compound	symmetry	case	functional	remark	calculated band gap [eV]	experiment
hexagonal WMoSe4	No. 187	-	GW (G0W0 from PBE)	doubtful	1.22	Mo0.5W0.5Se2 (monolayer, P63/mmc): optical gap = 1.63 eV (monolayer, 12 K, photoluminescence)
AlB3P4	P-43m	+3% uniaxial strain along [111]	GFN1-xTB (tight binding)	-	0.36	-
rhombohedral ScGaO3	No. 155	biaxial ε_∥ = +2.4%, (0001) plane	B3LYP+D3(BJ)	-	5.21	-
tetragonal BaSrHf2O6	No. 123	-1% uniaxial strain parallel to [110]	HSE06@PBE	-	5.38	-
WS2	-	sheet, +1.6% uniaxial strain in its plane, at right angles to a shortest lattice vector	PBEsol	-	1.85	-
hexagonal InGa2As3	No. 186	-	HSE03	-	0.52	-
LaScAl2O6	P-3m1	+1% biaxial strain in the (10-10) plane, other dimensions held	PBE0	-	5.71	-
tetragonal Cs2PbSnBr6	No. 123	with the lattice vectors of Cs2PbSnI6	HSE06@PBE	-	2.32	-
Li4Cd2SnGeS8	Pm	at 1 GPa	PBE0@PBE	-	3.94	-
orthorhombic Li3Ag2F5	No. 71	under biaxial strain of +1.6% in the (001) plane, other dimensions fixed	PBEsol	-	0.85	-
tetragonal CaMnSe2	No. 141	-	HSE06	-	2.57	-
tetragonal NaZnP	No. 129	+3% uniaxial strain parallel to [001]	r2SCAN	-	1.42	-
In2Al2As2SbP	Pm	-	PBE	-	0.31	-
ZnB2CSi	Pmn21	at 1.5 GPa	PBEsol	-	0.00	-
orthorhombic SrCa2MgSi2	No. 31	-	PBE0	doubtful: the step to a band edge, which was taken from another method's bands, may not hold here	0.99	-
gallium nitride (GaN)	-	-	HSE06	-	2.98	band gap = 3.4 eV (wurtzite, optical)
monoclinic AuIn2	No. 12	with the lattice vectors of CuIn2	LAK	-	0.00	unstrained AuIn2 (Fm-3m): band gap = 0 eV (a metal, no gap)
tetragonal RbScCuN2	No. 115	-	LAK	-	0.00	-
tetragonal tin dioxide (SnO2)	No. 137	with the lattice vectors of ZrO2	r2SCAN	-	1.65	unstrained SnO2 (P42/mnm): band gap = 3.6 eV (300 K, optical)
orthorhombic Ta3CN2	No. 38	biaxial ε_∥ = +1.5%, (010) plane	PBEsol	-	0.00	-
WSnSe4	Pmn21	at 2 GPa	rev-vdW-DF2	-	0.00	-
monoclinic YSc2InN4	No. 10	-	GW (G0W0 from PBE)	-	1.53	-
InAlBi2	F-43m	on the lattice of InAlSb2	PBE+D3(BJ)	-	0.00	-
trigonal LaSbIn2O6	No. 164	-	PBE0@PBE	-	2.39	-